First-principles data

With PET-OMat-S (machine-learned potential), we obtain for antifluorite Mg2Ge (Fm-3m) a mean atomic volume of 22.0 Å³ per atom.

Calculations on tetragonal Na₂CaOF₂ (P4/mmm, tetragonal) with revPBE+D3(BJ) yield a mean atomic volume of 17.0 Å³ per atom.

With PBE, we obtain for trigonal Cd₂SbCl (P3m1, trigonal) a mean atomic volume of 34.3 Å³ per atom.

With RPBE, we obtain for tetragonal PbSnSeTe (P4/mmm, tetragonal) a mean atomic volume of 33.0 Å³ per atom.

With PBE, we obtain for NiSi2 (Fm-3m) (-4.5% uniaxial strain along [001]) a mean atomic volume of 13.5 Å³ per atom. In the lab, unstrained NiSi2 (Fm-3m) shows a volume of 13.17 Å³/atom (diffraction).

Calculations on zinc-blende cadmium(II) sulfide (F-43m, cubic) ((110) biaxial strain, ε = -0.75%) with PET-OMat-S (machine-learned potential) yield a mean atomic volume of 25.9 Å³ per atom. Experimentally, unstrained CdS (F-43m) has a volume of 24.81 Å³/atom (diffraction).

Calculations on Hg3Bi2S2Cl8 (C2/m) with PBE+D3(BJ) yield a mean atomic volume of 26.8 Å³ per atom. When it is measured, the volume is 26.40 Å³/atom (293 K, diffraction).

Calculations on CuAu-I ordered In₀.₅Ga₀.₅As with PET-OMat-S (machine-learned potential) yield a mean atomic volume of 26.7 Å³ per atom.

With MACE-MPA-0 (machine-learned potential), we obtain for rhombohedral ordered Ge₀.₂₅Sn₀.₃₇₅Si₀.₃₇₅ (R3m, rhombohedral) (at p = 2 GPa) a mean atomic volume of 25.6 Å³ per atom.

With PBE, we obtain for BaCaZr2O6 (P4/mmm) a mean atomic volume of 14.6 Å³ per atom.

Calculations on tetragonal La₂CoZrO₆ (P4/mmm, tetragonal) with PBEsol yield a mean atomic volume of 12.5 Å³ per atom.

With SevenNet-0 (machine-learned potential), we obtain for wurtzite magnesium monoxide a mean atomic volume of 12.2 Å³ per atom. In experiments on MgO (Fm-3m), the volume is 9.35 Å³/atom (300 K, diffraction).

With PBE, we obtain for Ba2TiTaO6 (P4/mmm) (-2% biaxial strain in the (001) plane) a mean atomic volume of 13.3 Å³ per atom.

With PBE, we obtain for GeFe2O4 (Fd-3m) a mean atomic volume of 10.8 Å³ per atom. When it is measured, the volume is 10.63 Å³/atom (diffraction).

With PET-MAD-S 1.6 (machine-learned potential), we obtain for orthorhombic NbTaZr₂Si₄ (Pmmm, orthorhombic) a mean atomic volume of 17.0 Å³ per atom.

With PBE, we obtain for Cr3P (I-42m) (-2% biaxial strain in the (110) plane) a mean atomic volume of 11.2 Å³ per atom.